First-principles data

TiSiO4 (space group P-3m1) by hybrid DFT (HSE06) => computed E_g 4.81 eV
PbSnTe2 (space group P4/mmm), +0.75% uniaxial strain along [100] by vdW-DF => volume per atom 37.2 Å3/atom
Co2NiIn (space group I4/mmm) by DFT (LDA) (remark: doubtful: it includes the strain energy of another functional's geometry) => formation energy 0.14 eV/atom
tetragonal Sn3Si7 (space group I-4m2), uniaxial strain ∥ [001]: +1.5%, transverse dimensions constant by GFN1-xTB (tight binding) => ΔE vs. the undeformed cell 1.842 meV/atom, uniaxial stress (tension positive) 1.495 GPa
monoclinic InGa3Al2N6 (space group Cm), -1.5% equibiaxial strain in (001) by SevenNet-0 (machine-learned potential) => ΔE vs. the undeformed cell 6.545 meV/atom, average in-plane stress (tensile positive) -5.947 GPa
hexagonal Mn6Ga5Si2 (space group P-62m) by DFT (PBE) => lattice parameter a 6.426 angstrom, c-axis lattice parameter 5.546 angstrom
Zr3Cl4F2, two-dimensional crystal by DFT (r2SCAN) => computed direct band gap 1.487 eV
monoclinic EuScAl8 (space group C2/m), uniaxial strain ∥ [010]: -2.25%, transverse dimensions constant by DFT (LDA) => net magnetization 0.68 Bohr magnetons per atom
trigonal WMoS3Se (space group P3m1) by DFT (LDA) => average electron effective mass 0.56 m_0
orthorhombic RuCo2NiSi8 (space group Pmmm), +3.6% [010]/[100] shear strain by DFT (PBEsol) => near-Fermi-level density of states (DOS, window half-width ≈ 0.4 eV) 0.341 states/eV per atom, ΔE vs. the undeformed cell 4.650 meV/atom, shear component of the stress tensor 3.221 GPa
cubic MnGa4 (space group Im-3m) by DFT (PBEsol) => largest on-site spin moment 1.203 μ_B; vs experimental value: ordered moment 0.8 μB (for Mn, at 1.5 K, by neutron powder diffraction, on a polycrystal)
In4Al2P3As3 (space group Pmm2) by DFT (PBEsol) => bulk modulus B 67 GPa
monoclinic GaAl3N4 (space group Cm), -2.25% equibiaxial strain in (001) by PW91 => average electron effective mass 0.29 m_0
AgMnGeO4 (space group P6222) by PBE+U => largest on-site spin moment 3.900 μ_B
orthorhombic YScGaN3 (space group Imm2) by DFT (PBE) => computed direct band gap 1.623 eV
ScNbO4 (space group Cmmm), +1.5% uniaxial strain along [100] by DFT (PBE) => lowest optical phonon frequency at Γ (imaginary shown as negative) -132.9 cm^-1